Task: estimate the SevenNet-l3i5 (machine-learned potential) result for In$_{4}$Al$_{8}$Fe$_{9}$ (P1) (+2.25% equibiaxial strain in (100)).
Answer: volume per atom 15.3 Å3/atom

Q: What does PBEsol give for PdSrCl$_{6}$ (R-3m)?
A: The volume per atom is 26.7 Å3/atom.

Task: estimate the HSE06 result for Fe3SiO (Cmcm).
Answer: volume per atom 11.8 Å3/atom

Task: estimate the rev-vdW-DF2 result for ordered TaSi$_{0.5}$Ge$_{0.5}$ (Pmmm).
Answer: volume per atom 16.4 Å3/atom

Q: What does HSE12s give for MnSiAl2 (I4/mmm) (remark: doubtful)?
A: The volume per atom is 15.5 Å3/atom.

Task: estimate the r2SCAN result for MgSiN2 (Cm).
Answer: volume per atom 10.6 Å3/atom

Task: estimate the SevenNet-0 (machine-learned potential) result for Hf4MoSi3 (I4/mcm) (+0.8% biaxial strain in the (110) plane).
Answer: volume per atom 17.4 Å3/atom

Task: estimate the EAM (force field) result for Pt$_{7}$Co$_{3}$ (C2/m).
Answer: volume per atom 13.7 Å3/atom

Task: estimate the rVV10 result for C5H8Se3 (C2/c).
Answer: volume per atom 12.8 Å3/atom

Task: estimate the PBEsol result for Ti$_{2}$LaBaO$_{6}$ (P4/mmm).
Answer: volume per atom 12.2 Å3/atom

Experimentally, Bi4S3 (R-3m) has a volume of 27.83 Å³/atom (diffraction).
Task: estimate the SevenNet-0 (machine-learned potential) result for ikunolite (Bi$_{4}$S$_{3}$) (R-3m) (remark: doubtful: it relaxed to a cell whose proportions differ from the given one's by over 8%).
Answer: volume per atom 30.2 Å3/atom

Q: What does HSE06 give for NbW2Pt2Al4 (C222)?
A: The volume per atom is 15.4 Å3/atom.

Task: estimate the rVV10 result for PtTaS$_{4}$ (P2/m) (under an applied pressure of 0.5 GPa).
Answer: volume per atom 20.2 Å3/atom

Task: estimate the rVV10 result for PtSnNbSe$_{6}$ (R3).
Answer: volume per atom 25.2 Å3/atom

Q: What does HSE06 give for MnCu$_{2}$Cl$_{4}$ (I-4)?
A: The volume per atom is 23.5 Å3/atom.

Task: estimate the LDA result for NiNb (Pm-3m).
Answer: volume per atom 13.7 Å3/atom